{"compound": "ZnPtLa", "space_group": "#194", "method": "SevenNet-l3i5 (machine-learned potential)", "remark": "doubtful: it relaxed to a cell whose proportions differ from the given one's by over 8%", "mean atomic volume [Å³/atom]": 22.3}
{"compound": "Sn4AuNi", "space_group": "#123", "method": "GGA-PBEsol", "mean atomic volume [Å³/atom]": 22.3}
{"compound": "InRhO4", "space_group": "#14", "method": "HSE", "mean atomic volume [Å³/atom]": 11.5}
{"compound": "CoSi2", "space_group": "I4/mcm", "system": "at 6 GPa", "lab value": "CoSi2 (Fm-3m) at ambient pressure: volume = 12.87 Å³/atom (diffraction)", "method": "DFT-LDA", "mean atomic volume [Å³/atom]": 11.3}
{"compound": "ZrSc2Zn2", "space_group": "#139", "method": "r²SCAN", "mean atomic volume [Å³/atom]": 19.8}
{"compound": "rhombohedral NbKO3", "system": "(11-20) biaxial strain, ε = -2%", "lab value": "unstrained NbKO3 (P4mm): volume = 12.98 Å³/atom (diffraction)", "method": "PET-OMat-S (machine-learned potential)", "mean atomic volume [Å³/atom]": 13.3}
{"compound": "Hf3GeO8", "space_group": "P-43m", "method": "HSE", "mean atomic volume [Å³/atom]": 10.5}
{"compound": "D03 AlCu3", "system": "+1% [001] uniaxial strain", "method": "mBEEF", "mean atomic volume [Å³/atom]": 12.0}
{"compound": "GaInZr4", "space_group": "#12", "method": "r²SCAN+SOC", "mean atomic volume [Å³/atom]": 21.4}
{"compound": "PbSr3O4", "space_group": "#38", "method": "rVV10", "mean atomic volume [Å³/atom]": 17.7}
{"compound": "ZnPb3S2Se2", "space_group": "#160", "method": "r²SCAN+SOC", "mean atomic volume [Å³/atom]": 26.5}
{"compound": "Y2IrAuC", "space_group": "P4/mmm", "method": "GGA-PBEsol", "mean atomic volume [Å³/atom]": 18.7}
{"compound": "Cu2ZnSiSeSTe2", "space_group": "Cm", "method": "HISS", "mean atomic volume [Å³/atom]": 23.0}
{"compound": "Pt2Si", "space_group": "I4/mmm", "lab value": "volume = 15.49 Å³/atom (diffraction)", "method": "GGA-PBEsol", "mean atomic volume [Å³/atom]": 15.3}
{"compound": "SnZrSe2Te2", "space_group": "#12", "method": "r²SCAN+D3(BJ)", "mean atomic volume [Å³/atom]": 28.4}
{"compound": "Cu3SrO4", "space_group": "#65", "system": "-1.5% [010] uniaxial strain", "method": "MACE-MPA-0 (machine-learned potential)", "mean atomic volume [Å³/atom]": 13.8}
{"compound": "In7N3As3Sb", "space_group": "#44", "system": "-0.8% [001] uniaxial strain", "method": "HSE", "mean atomic volume [Å³/atom]": 22.7}
{"compound": "KGaSn", "space_group": "P63/mmc", "method": "BEEF-vdW", "mean atomic volume [Å³/atom]": 35.5}
{"compound": "high-temperature hexagonal Al2BaO4", "lab value": "volume = 14.88 Å³/atom (diffraction)", "method": "r²SCAN+D3(BJ)-ATM", "mean atomic volume [Å³/atom]": 14.8}
{"compound": "Sc2Sr3O7", "space_group": "#139", "method": "DFT-LDA", "mean atomic volume [Å³/atom]": 13.7}
{"compound": "Ni3Pt3Co3WMn2", "space_group": "#2", "method": "HSE", "mean atomic volume [Å³/atom]": 13.4}
{"compound": "CdZn3O4", "space_group": "R-3m", "method": "GGA-PBEsol", "mean atomic volume [Å³/atom]": 10.4}
{"compound": "Ag2CaTe2", "space_group": "#164", "method": "WC", "mean atomic volume [Å³/atom]": 26.3}
{"compound": "GaInRbCsO4", "space_group": "#82", "method": "MACE-MPA-0 (machine-learned potential)", "mean atomic volume [Å³/atom]": 19.5}